Calculated properties

## S1 Se3 W2 [P3m1], Te_S, 1 out of 4
PBE+D3(BJ) results
lattice constant a: 3.267 Å
lattice parameter c: 12.85 Å
average distance from the impurity site to the 3 nearest atoms: 2.708 Å
relative change in volume per atom: 2.997 %

## Al1 C1 Hf1 Nb1 [P-3m1], B_C (next to 6 Hf), 1 out of 8
DFT (r2SCAN) results
ΔE_sub: 1.55 eV

## N2 Ta1 W1(11-20) surface [P-6m2], t_film = 5.8 Å
DFT (PBE) results
mean nearest-neighbour (NN) spacing: 2.099 Å
distance between the top and bottom atomic planes of the slab: 4.227 Å
minimum distance between any two atoms: 2.044 Å

## Li1 Na1 Nb2 O6 [R3]
DFT (PBEsol) results
V/N: 11.4 Å^3/atom

## Ga1 Ir2 Pb1(11-20) surface [P-6m2], t_film = 7.9 Å
DFT (PBE) results
density of states N(E) averaged over approximately E_F ± 0.2 eV: 0.862 states/eV per atom

## fcc cobalt
DFT (PBEsol) results
density of states N(E) averaged over approximately E_F ± 0.4 eV: 1.136 states/eV per atom
spin polarization near the Fermi level: -61.25 %
G_H: 111.5 GPa
Young's modulus (Voigt–Reuss–Hill average): 289.1 GPa
elastic stiffness coefficient c11: 322.5 GPa
elastic stiffness coefficient c12: 192.7 GPa
lab value: Young's modulus 199.7 GPa (β (fcc), 298 K), C11 225 GPa (298 K), C12 160 GPa (298 K); Co (P63/mmc): shear modulus 76.532 GPa

## S1 Se1 Ti1 [P63mc]
PBE+D3(BJ) results
V/N: 19.7 Å^3/atom

## WMoS2Te2 [Pm], sheet, 1 layer
optB88-vdW results
vacuum work function: 5.02 eV